First-principles data

DFT-PBEsol gives rutile SnO2 (-0.75% biaxial strain in the (001) plane) (remark: without LO-TO splitting) a highest zone-center phonon of 746 cm-1. Experiment gives unstrained SnO2 (rutile, P42/mnm) a highest zone-centre phonon of 777 cm⁻¹ (single crystal, B2g mode).
DFT-PBEsol gives Mg2Si (space group Fm-3m) (-2.4% uniaxial strain along [111]) (remark: without LO-TO splitting) a highest zone-center phonon of 308 cm-1. When unstrained Mg2Si (Fm-3m) is measured, the highest zone-centre phonon is 267 cm⁻¹ (at 300 K).
DFT-PBEsol gives cubic HfIr3 (space group Pm-3m) (-1.2% biaxial strain in the (001) plane) (remark: without LO-TO splitting) a highest zone-center phonon of 186 cm-1.
PET-OMAD-S (machine-learned potential) predicts that rock salt BaO (at 3 GPa) (remark: without LO-TO splitting) has a highest zone-center phonon of 108 cm-1. As measured, BaO (Fm-3m) at ambient pressure has a highest zone-centre phonon of 146 cm⁻¹ (infrared TO mode).
PET-OMAD-S (machine-learned potential) gives tetragonal ordered Ga0.25Al0.75N (space group P-4m2) (+1% uniaxial strain along [001]) (remark: without LO-TO splitting) a highest zone-center phonon of 804 cm-1.
DFT-PBEsol gives tetragonal Ba2ZnN2 (space group I4/mmm) (remark: without LO-TO splitting) a highest zone-center phonon of 647 cm-1.
DFT-PBEsol gives WSiC2 (space group P3m1) (remark: without LO-TO splitting) a highest zone-center phonon of 780 cm-1.
DFT-PBEsol predicts that cubic BaF2 (at 4 GPa) (remark: without LO-TO splitting) has a highest zone-center phonon of 268 cm-1. Experiment gives BaF2 (fluorite, Fm-3m) at ambient pressure a highest zone-centre phonon of 240.9 cm⁻¹ (single crystal, 300 K, Raman spectroscopy).